PET-OMAD-S (machine-learned potential) run on Ta2TiWSi4 (tantalum titanium tungsten silicide) in Pmm2 (remark: without LO-TO splitting) finished: highest phonon wavenumber at q = 0 (without LO–TO splitting) = 422 1/cm
HSE run on intermetallic SrCu2Ag3 in R3m finished: calculated bandgap energy = 0.0 eV
GGA-PBEsol run on BaCd3Sn2O8 (barium cadmium tin oxide) in Pm (remark: doubtful) finished: harmonic average of the effective mass of holes over crystal directions = 2.424 mₑ
LDA run on Bi2SO6 in Ccce finished: effective mass of electrons = 0.60 mₑ
HSE run on Ta2O5 (tantalum oxide) in Pmmn finished: calculated bandgap energy = 3.8 eV; vs expt.: Ta2O5 (phase not stated): band gap 4.0 eV
GGA-PBEsol run on Mg2SiGeSe6 in R3 (remark: doubtful: the gap is so narrow that the bands may be inverted) finished: effective mass of electrons = 0.30 mₑ
GGA-PBEsol run on InScGaY2N5 in Cm finished: calculated minimum vertical band gap = 1.973 eV
AM05 run on Al2Ga4PAs5 in Pmm2 finished: ΔEf = -0.4 eV per atom
TASK run on zinc-blende MgTe, +2% [001] uniaxial strain finished: calculated bandgap energy = 4.3 eV; vs expt.: unstrained MgTe (F-43m): band gap 3.6 eV
r²SCAN run on Na3TaO4 (sodium tantalum oxide) in C2/m finished: mean clamped-ion dielectric constant = 3.323, n∞ (orientational average) = 1.823
GGA-PBEsol run on RbNaTl2BrCl3 in Pm finished: mean atomic volume = 32 Å3/atom
r2SCAN+rVV10 run on Sr3Lu2O5Te in P4/mmm finished: strong optical absorption onset E_onset at 10 μm⁻¹ = 4.043 eV, optical reflectivity at a wavelength of 589 nm = 14.93 %, refractive index n (λ = 589 nm) = 2.259, imaginary part of the refractive index at 589 nm = 0.000, refractive index n (λ = 193 nm) = 2.197, imaginary part of the refractive index at 193 nm = 1.626
r²SCAN run on Be6S5O in P31m, ε_biax = +0.8% in the (0001) plane finished: calculated minimum vertical band gap = 4.299 eV
SevenNet-0 (machine-learned potential) run on intermetallic Co5In in P-62m finished: C44 = 55.82 GPa, isotropic Poisson ratio (VRH) = 0.338, aggregate compressional wave velocity VP = 4.302 km/s, shear sound speed (polycrystalline) = 2.127 km/s, Debye temperature (elastic) = 306.0 K
GGA-PBEsol run on intermetallic TaRh2Ru in P4/mmm, using the TaRh2Ni cell parameters finished: ab-plane electron-phonon resistivity at 300 K = 8.951 micro-ohm cm, phonon-limited resistivity along the c axis at 300 K = 7.799 micro-ohm cm, λ = 0.345, electron mean free path at 300 K = 9.806 nm
LDA run on Sc2SiGeS6 in R3 (remark: without LO-TO splitting) finished: highest phonon wavenumber at q = 0 (without LO–TO splitting) = 514 1/cm
PET-OMat-S (machine-learned potential) run on intermetallic CoZn3 in I4/mmm (remark: without LO-TO splitting) finished: highest phonon wavenumber at q = 0 (without LO–TO splitting) = 210 1/cm
GGA-PBEsol run on intermetallic Pd2CuSn in I4/mmm, ε_biax = -1.5% in the (010) plane finished: softest optical mode frequency at q = 0 (negative if unstable) = 100.8 1/cm
PET-OMAD-S (machine-learned potential) run on Ga2Al4N3As3 in Pmm2 finished: mean atomic volume = 16 Å3/atom
EAM (force field) run on MoSi2-type Au2Al in I4/mmm, ε_biax = +2% in the (110) plane (remark: without LO-TO splitting) finished: highest phonon wavenumber at q = 0 (without LO–TO splitting) = 214 1/cm
PET-MAD-S 1.6 (machine-learned potential) run on BaHfV2O8 in P-3m1 finished: C44 = 28.41 GPa, isotropic Poisson ratio (VRH) = 0.310, aggregate compressional wave velocity VP = 4.899 km/s, shear sound speed (polycrystalline) = 2.570 km/s, Debye temperature (elastic) = 335.2 K
PET-MAD-S 1.6 (machine-learned potential) run on Pb3Ge5 (lead germanide) in R3m finished: ΔEf = 0.2 eV per atom
HISS run on Al4Pt2GaSi (aluminum platinum gallium silicide) in P-6m2 finished: calculated bandgap energy = 0.0 eV
HSE run on SnPtSe4 (tin platinum selenide) in Imma finished: calculated minimum vertical band gap = 1.094 eV